Sm2O3 (Ia-3): calculated and measured properties

### Volume
| source | value | notes |
|---|---|---|
| DFT-PBEsol | 16.05 Å³/atom | calculated |
| DFT-HSE06 | 16.28 Å³/atom | calculated |
| DFT-r2SCAN | 16.34 Å³/atom | calculated |
| measured | 16.25 Å³/atom | diffraction |

### Formation energy
| source | value | notes |
|---|---|---|
| DFT-HSE06 | -3.566 eV/atom | calculated |
| DFT-r2SCAN | -3.729 eV/atom | calculated |
| DFT-PBEsol | -3.479 eV/atom | calculated |
| measured | -1827 kJ/mol, or -3.788 eV/atom | formation enthalpy, powder, 298 K, solution calorimetry |

### Highest zone-center phonon (calculated without LO-TO splitting)
| source | value | notes |
|---|---|---|
| DFT-r2SCAN | 566 cm⁻¹ | calculated |
| measured | 554 cm⁻¹ | powder, Raman |